With r²SCAN, we obtain for S migration by the vacancy mechanism in HfO2 [P21/c] (monoclinic, on O's site, paired with a vacancy of O, charge 0) a migration barrier (within the (1 0 0) plane) of 3.01 eV and a upper bound on the migration barrier (in all three dimensions) of 3.11 eV.

With r²SCAN, we obtain for the (210) surface of Cu2ZnSnS4 [Pmn21] (ending in Cu2ZnSnS4 over Cu2ZnSnS4) a surface energy of 0.49 J/m².

Calculations on the (311) surface plane of Mo2CaO4 [Fd-3m] (top layer O (out of 3 O), then Mo, from the bulk band edges) with r²SCAN+U yield an ionization energy of 4.61 eV.

With r²SCAN+rVV10 with HSE06 band edges, we obtain for a V_Br center in zinc bromide (ZnBr2) [I41/acd] (Wyckoff site 32g, x = 0.01, y = -0.0, z = 0.88) a zero phonon line (hole capture at charge -1) of 2.46 eV, a relaxation energy (hole capture at charge -1) of 0.75 eV, a mean phonon energy (hole capture at charge -1) of 23 meV, a lower bound on the Huang Rhys factor (hole capture at charge -1) of 32.9, a classical barrier to nonradiative capture (hole capture at charge -1) of 0.97 eV and an emission peak if radiative (hole capture at charge -1) of 1.71 eV.

With r²SCAN, we obtain for gamma-calcium orthogermanate a theoretical band gap of 4.32 eV.

With HSE, we obtain for a N_O center in TiHf3O8 [I-42m] (atomic position 8i: 0.22, 0.22, 0.41) a transition level above valence band (+3/+1) of 1.89 eV, a transition level below conduction band (+3/+1) of 3.27 eV, a transition level above valence band (+1/-1) of 2.22 eV and a transition level below conduction band (+1/-1) of 2.94 eV.

In experiments on MoTe2 (P63/mmc), the volume is 24.96 Å³/atom (diffraction). Calculations on 3R-molybdenum ditelluride with r²SCAN+rVV10 yield a volume of 25.8 Å³ per atom.

With r²SCAN, we obtain for a V_Ba^{0} center in barium pentatitanate (BaTi5O11) [P21/c] (Ba-rich growth conditions) a change of net moment of 0.0 μB.

Calculations on an O_S center in triclinic niobium trisulfide (2i site at (0.38, 0.38, 0.19), under the growth conditions most favorable for the defect) with r²SCAN+rVV10 with HSE06 band edges yield a formation energy with Fermi level in mid gap of 1.20 eV.

Calculations on interstitial Ti in Lu2Ti4O11 [C2/c] (in the growth that favours it most) with r²SCAN with HSE06 band edges (remark: further charges may be stable) yield a formation energy with Fermi level in mid gap of -3.48 eV.

With r²SCAN with HSE06 band edges, we obtain for a Ti_Al center in θ-aluminum oxide [C2/m] (atomic position 4i: 0.34, 0, 0.18) a transition level above valence band (+1/0) of 3.69 eV, a transition level below conduction band (+1/0) of 2.87 eV, a transition level above valence band (0/-1) of 5.93 eV and a transition level below conduction band (0/-1) of 0.64 eV.

With r²SCAN with HSE06 band edges, we obtain for a V_S center in lanthanum silver oxysulfide (LaAgOS) [P4/nmm] (at the allowed chemical potentials that minimize its formation energy) (remark: further charges may be stable; The perfect crystal gains by a distortion that a defect or a carrier set off in another calculation, so it is probably unstable at 0 K, and these numbers are for the undistorted form) a formation energy with Fermi level at valence band top (charge +2) of 0.03 eV, a formation energy with Fermi level at valence band top (charge +1) of 0.87 eV and a formation energy with Fermi level at valence band top (charge 0) of 1.71 eV.

Calculations on the (10-10) surface plane of holmium digallide (HoGa2) [P6/mmm] (top layer Ga, then Ho) with r²SCAN yield an outer atoms move out from slab middle (Ga) of 0.16 Å.

Calculations on a N_Se center in Ba2OSe [Pmn21] with r²SCAN+rVV10 with HSE06 band edges yield a transition level above valence band (+1/0) of 0.60 eV, a transition level below conduction band (+1/0) of 2.30 eV, a transition level above valence band (0/-1) of 1.52 eV and a transition level below conduction band (0/-1) of 1.38 eV.

With r²SCAN, we obtain for the (11-20) surface of Cu6Ge [R-3m] (ending in Cu6Ge over Cu6Ge) a surface energy of 1.32 J/m².

When Si (diamond, Fd-3m) is measured, the defect level above the valence band is 0.072 eV (single crystal, for Ga, acceptor). Calculations on Ga on Si's site in open-framework Si (Si24) [Cmcm] (site 8f at 0 0.43 0.16) with r²SCAN with HSE06 band edges yield a transition level above valence band (0/-1) of 0.03 eV and a transition level below conduction band (0/-1) of 1.00 eV.

Calculations on the (100) surface plane of SnY4Te3 [I4/mmm] (top layer SnY4Te3, then SnY4Te3) with r²SCAN+rVV10 yield an outer atoms move out from slab middle (Te) of 0.20 Å and an outer atoms move out from slab middle (Sn) of 0.20 Å.

Calculations on a random substitutional alloy of (InxGa1−x)2O3 (x = 0.375) [R-3c] with r²SCAN yield a mixing energy of 43.0 meV/atom, an interaction parameter of 0.458 eV per shared site, a density of 6.81 g/cm³ and a volume above Vegard's law of 0.4 %.

With r²SCAN+rVV10 with HSE06 band edges, we obtain for a Vac_O center in vanadium(V) oxyfluoride (VOF3) [P21/c] (in equilibrium with the host's decomposition products) (remark: further charges may be stable) a formation energy with Fermi level in mid gap of 0.60 eV.

With r²SCAN+rVV10 with HSE06 band edges, we obtain for a Ga_Ag center in chalcopyrite AGSe (remark: further charges may be stable) an emission width at 300 K (hole capture at charge +1) of 0.34 eV.

With r²SCAN+rVV10, we obtain for RhCu2Cl6 [P-1] a site moments (Cu) of 0.30 μB and a site moments (Rh) of 0.09 μB.

Calculations on Pb2SrP2 [R-3m] with r²SCAN+rVV10 yield an exfoliation energy of 25.7 meV/Å², an exfoliation energy of 78 meV/atom, a layer ionisation energy of 4.11 eV and a layer electron affinity of 2.68 eV.

With HSE, we obtain for the (116) surface plane of AlIn2Sb3 [I-4m2] (top layer AlIn2Sb3, then AlIn2Sb3, from the bulk band edges) an electron affinity of 3.96 eV.

With r²SCAN+rVV10, we obtain for Zn2TeSe [I-42d] a volume of 25.1 Å³ per atom.